When Bi$_{3}$Pt$_{2}$Sn$_{3}$ in R$\bar{3}$, rhombohedral is calculated with r²SCAN, the bulk modulus is 78 GPa.
When Au$_{2}$Cl$_{6}$Tc in P$\bar{1}$, triclinic is calculated with r2SCAN+rVV10, the formation energy is -0.66 eV/atom.
We ran r2SCAN+rVV10 on B$_{3}$KO$_{5}$ in P2$_{1}$/c, monoclinic and found that its bulk modulus is 43 GPa.
We ran r²SCAN on IrPTi in Pnma, orthorhombic (ISPIN = 1) and found that its density is 10.84 g/cm³, its cohesive energy is 6.20 eV/atom and its states at Fermi level is 0.196 per eV per atom.
We ran r²SCAN on CMgN$_{3}$Ti$_{3}$ in Pm$\bar{3}$m, cubic and found that its magnetic moment is 0.00 μB/atom.
We ran HSE on CuHoS$_{2}$ in Pnma, orthorhombic (remark: 4f levels left out) and found that its calculated band gap is 2.60 eV.
We ran r²SCAN on BO$_{4}$V$_{2}$ in Pnma, orthorhombic and found that its density is 4.52 g/cm³, its energy above competing phases is 11 meV/atom, its cohesive energy is 6.41 eV/atom and its states at Fermi level is 0.21 per eV per atom.
When NaCaYF6 in P3 is calculated with r2SCAN+rVV10, the formation energy is -4.14 eV/atom.
When Co$_{3}$WZr$_{2}$ in R$\bar{3}$m, rhombohedral is calculated with r²SCAN, the magnetic moment is 0.00 μB/atom.
When Cu$_{3}$Li$_{5}$S$_{4}$ in P$\bar{4}$2m, tetragonal is calculated with r2SCANh, the calculated least direct gap is 2.86 eV, the density is 3.37 g/cm³ and the energy above competing phases is 23 meV/atom.
We ran G0W0 from r2SCAN (with r2SCAN's spin-orbit coupling added) on NaAuF4 in I4/mcm and found that its calculated least direct gap by G0W0 with spin-orbit coupling is 6.21 eV and its calculated excess of the least direct gap over the band gap by G0W0 with spin-orbit coupling is 0.00 eV.
When Tm5NiAl2 in I4/mcm is calculated with r²SCAN (remark: 4f levels left out), the calculated band gap is 0.00 eV.
When As$_{2}$CuKMn in I$\bar{4}$m2, tetragonal is calculated with r²SCAN, the largest atomic moment is 3.49 μB, the magnetisation is 0.32 T, the size of the spin polarisation at Fermi level is 100 % and the lead of parallel spins over the best other order is 8 meV per magnetic atom.
We ran r²SCAN on F$_{4}$Ti in I4$_{1}$22, tetragonal and found that its calculated band gap is 4.76 eV.
We ran r2SCAN+rVV10 on CsI$_{5}$Tl$_{4}$ in Cmmm, orthorhombic and found that its density is 6.53 g/cm³, its energy above competing phases is 26 meV/atom and its cohesive energy is 2.66 eV/atom.
When Br$_{3}$RbV in P6$_{3}$/mmc, hexagonal is calculated with r2SCAN+rVV10, the largest atomic moment is 2.48 μB, the magnetisation is 0.00 T and the lead of parallel spins over the best other order is -130 meV per magnetic atom. In experiments on it, the ordered moment is 1.53 μB (for V, neutron diffraction).
When Mg2MnH7 in Imm2 is calculated with GGA-PBEsol, the volume is 7.1 Å³/atom.
We ran HSE on LiBi3O4I2 in Amm2 and found that its calculated least direct gap is 3.24 eV.
We ran r2SCAN+U on Cr$_{2}$NaO$_{5}$ in C2/c, monoclinic and found that its formation energy is -1.97 eV/atom.
We ran r2SCAN+rVV10 on Zn3MnSe4 in P-43m and found that its largest atomic moment is 4.26 μB, its magnetisation is 0.00 T and its lead of parallel spins over the best other order is -11 meV per magnetic atom.
We ran GGA-PBE on Co$_{2}$InZr in Fm$\bar{3}$m, cubic and found that its magnetic moment is 0.26 μB/atom.
We ran GGA-PBEsol on Li17Mg12 in I-43m and found that its magnetic moment is 0.00 μB/atom.
We ran r2SCANh on monoclinic BLi$_{3}$N$_{2}$ and found that its formation energy is -0.96 eV/atom. In experiments on BLi3N2 (P42/mnm), the formation enthalpy is -534 kJ/mol, or -0.923 eV per atom (give or take 0.029).
When Cl$_{8}$Mn$_{3}$Na$_{2}$ in R$\bar{3}$m, rhombohedral is calculated with HSE, the calculated band gap is 5.08 eV.